Calculated properties

monoclinic Nd2RhAg (space group #11), wavelength: 300, thickness: 10
functional: r2SCAN, from the optical spectrum
plasma energy of the free electrons: 3.80 eV

monoclinic Mg3Cu4Al2 (space group #12)
functional: r²SCAN
net magnetic moment: 0.00 μB/atom

rhombohedral MgHfN2 (space group #166)
functional: r2SCAN with the gap of HSE06, with independent particles
film's extinction coefficient k at 633 nm: 0.00
film's refractive index n at 633 nm: 2.71

tetragonal MnIrO4 (space group #109)
functional: Meep, on r2SCAN with the gap of HSE06
wire-grid extinction ratio at 365 nm: 21.2 dB
wire-grid transmittance at 365 nm: 66 %

orthorhombic Rb2VO3 (space group #64)
functional: r2SCANh
calculated least direct gap: 2.04 eV
density: 3.86 g/cm³
energy above competing phases: 47 meV/atom

orthorhombic InGa2N3 (space group #36)
functional: HSE06
calculated least direct gap: 2.15 eV

monoclinic scandium tellurite (space group #14), gap: HSE06, wavelength: 365, pitch: 164, height: 229
functional: Meep, on r2SCAN with the gap of HSE06
efficiency of a flat lens's zone at 365 nm: 50.2 %

monoclinic CuTi2O5 (space group #15)
functional: r2SCAN+U
calculated band gap: 1.97 eV

monoclinic Sr2Si5N8 (space group #9)
functional: r2SCAN+rVV10
net magnetic moment: 0.00 μB/atom

monoclinic ordered CuBSe0.5S1.5 (space group #5)
functional: r2SCAN, static, by perturbation theory
static d for like polarisations in the best direction: 14.36 pm/V
powder's static d: 8.80 pm/V

orthorhombic Cu2MgIn2S5 (space group #20)
functional: HSE06
calculated least direct gap: 1.66 eV
density: 4.13 g/cm³
energy above competing phases: 8 meV/atom

monoclinic In3AsP2 (space group #9), (33-1) face
functional: r²SCAN
surface energy: 0.67 J/m2

orthorhombic Sr2Pd3Bi5 (space group #36)
functional: r2SCAN+rVV10
volume: 25.9 Å³/atom

rhombohedral Sc4C2S (space group #166)
functional: Meep, on r2SCAN
wire-grid extinction ratio at 365 nm: 21.8 dB
wire-grid transmittance at 365 nm: 67 %

Li5AlO4 (space group Pbca), temperature: 300
functional: Boltzmann equation in r2SCAN
mean width of the phonons, as a share of their frequency, at 300 K by the Boltzmann equation in r2SCAN: 1.88 %
share of the lattice thermal conductivity that is tunnelling between modes at 300 K by the Boltzmann equation in r2SCAN: 12.31 %

cubic yttrium platinum bismuthide (space group #216), (111) face
functional: r2SCAN+rVV10
surface energy: 1.51 J/m2

YZnAsO (space group P4/nmm)
functional: r2SCAN+rVV10
volume: 17.0 Å³/atom

cubic Y2AuIn (space group #225)
functional: r2SCAN+rVV10
bulk modulus: 79 GPa

NaAgPdSe2 (space group C2/m)
functional: r²SCAN
net magnetic moment: 0.00 μB/atom

rhombohedral ZnGe(SO4)3 (space group #161)
functional: r²SCAN
shear modulus: 40 GPa
Young's modulus: 102 GPa

cubic cesium silver bismuth bromide, (110) face
functional: r2SCAN+rVV10
surface energy: 0.26 J/m2

cubic YZr3N4 (space group #221)
functional: r²SCAN
spin polarisation of the current, negative for the minority spin: 0.00 %
lowest plasma frequency of any direction: 7.27 eV
highest plasma frequency of any direction: 7.27 eV
resistivity times mean free path: 9.0 10⁻¹⁶ Ω m²
resistivity times mean free path, along the best axis: 9.0 10⁻¹⁶ Ω m²
resistivity times mean free path, along the worst axis: 9.0 10⁻¹⁶ Ω m²

cubic lithium zinc phosphide (space group #216)
functional: HSEsol
calculated least direct gap: 2.57 eV
density: 3.75 g/cm³
energy above competing phases: -132 meV/atom

rhombohedral sodium tantalate (space group #167)
functional: B3LYP
formation energy: -2.92 eV/atom
experiment: NaTaO3 (orthorhombic perovskite, Pnma): formation enthalpy = -1378 kJ/mol (powder, 298 K, oxide melt solution calorimetry with thermochemical cycle)

ScV2O6 (space group P21), temperature: 300
functional: HSE06
remark: without scattering by spins
lattice thermal conductivity in its best direction at 300 K by the Boltzmann equation in HSE06: 4.06 W/(m K)
mean lattice thermal conductivity with one isotope of each element at 300 K by the Boltzmann equation in HSE06: 3.19 W/(m K)
lattice thermal conductivity along a at 300 K by the Boltzmann equation in HSE06: 2.60 W/(m K)
lattice thermal conductivity along b at 300 K by the Boltzmann equation in HSE06: 2.93 W/(m K)
lattice thermal conductivity along c at 300 K by the Boltzmann equation in HSE06: 4.05 W/(m K)

monoclinic Ca3Al2As4 (space group #15)
functional: r²SCAN
volume: 24.2 Å³/atom

MgZr2 (space group R-3m)
functional: r²SCAN
formation energy: 0.04 eV/atom

monoclinic Sc6Sb5Te (space group #12), (10-1) face
functional: r2SCAN+rVV10
surface energy: 0.70 J/m2

orthorhombic Ac3Mg2Zn9 (space group #71)
functional: r2SCAN+rVV10
shear modulus: 27 GPa
Young's modulus: 70 GPa

tetragonal CaCdSi2P4 (space group #82)
functional: r2SCANh
electronic permittivity: 8.87
lowest optical vibration at Γ: 81 cm⁻¹
highest vibration at Γ, with the longitudinal shift: 540 cm⁻¹

TiW2O8 (space group C2/m)
functional: r2SCAN+rVV10
formation energy: -2.55 eV/atom

chalcopyrite-type zinc silicon phosphide
functional: r²SCAN
formation energy: -0.40 eV/atom
experiment: formation enthalpy = -123.9 kJ/mol